Calculations on Ba2HfTiO6 (P4/mmm) (at 8 GPa) with PBEsol yield an atomic volume of 13 Å^3/atom.
Calculations on IrMnCoSi (F-43m) with MACE-MPA-0 (machine-learned potential) yield an atomic volume of 12 Å^3/atom.
Calculations on TiWRu3Ni3 (Pmm2) (+1.5% biaxial strain in the (100) plane) with PET-OMat-S (machine-learned potential) yield an atomic volume of 13 Å^3/atom.
Calculations on rock salt lead selenide with LDA yield an atomic volume of 27 Å^3/atom. In experiments on it, the volume is 28.71 Å³/atom (diffraction).
With PBE, we obtain for BaCaHg2O4 (P4/mmm) an atomic volume of 17 Å^3/atom.
Calculations on ZrGeO4 (zirconium germanate) (I-4m2) with SCAN yield an atomic volume of 12 Å^3/atom. When ZrGeO4 (I41/a) is measured, the volume is 10.41 Å³/atom (diffraction).
Calculations on HfWMo2N4 (P3m1) (at 2.5 GPa) with MACE-MPA-0 (machine-learned potential) yield an atomic volume of 10 Å^3/atom.
Calculations on WCrN2 (P-3m1) with PBE yield an atomic volume of 9 Å^3/atom.
With r²SCAN, we obtain for Mn3CdZn2 (Cmmm) (remark: doubtful) an atomic volume of 16 Å^3/atom.
With LDA, we obtain for K2ZnZrS4 (F-43m) an atomic volume of 36 Å^3/atom.
Calculations on Li2PbSi (P63/mmc) (at 2 GPa) with CHGNet 0.3.0 (machine-learned potential) yield an atomic volume of 20 Å^3/atom.
With PBE, we obtain for Na6CTe (P-6m2) an atomic volume of 26 Å^3/atom.